- ScAu2FeO4 (C2/m): SevenNet-0 (machine-learned potential) B0 133 GPa
- h-ScN, wurtzite starting geometry: DFT (PBE) B0 161 GPa; vs experiment: ScN (Fm-3m): bulk modulus = 221 GPa (powder, synchrotron XRD in a diamond anvil cell to 53.9 GPa)
- GaZnYO4 (R3m): SevenNet-0 (machine-learned potential) B0 148 GPa
- PdFeMn2 (P4/mmm): SevenNet-l3i5 (machine-learned potential) B0 180 GPa
- Pd5Ti (F-43m): PET-OMat-S (machine-learned potential) B0 156 GPa
- In3As2Sb (P1): PET-OMat-S+D3(BJ) (machine-learned potential) B0 49 GPa
- SnPdCe (F-43m): MACE-MPA-0 (machine-learned potential) B0 77 GPa
- Ni6NbHf (P-6m2): MACE-MPA-0 (machine-learned potential) B0 205 GPa
- AlSc3O6 (R3): SevenNet-0 (machine-learned potential) B0 181 GPa
- Pb3SiGe4 (P-43m): DFT-LDA B0 50 GPa
- fcc Ir (Fm-3m): r2SCAN+rVV10 B0 388 GPa; vs experiment: bulk modulus = 360 GPa (fcc, powder, 298 K, XRD compression EoS fit)
- Ca2BiBr (P-6m2): PET-OMat-S (machine-learned potential) B0 23 GPa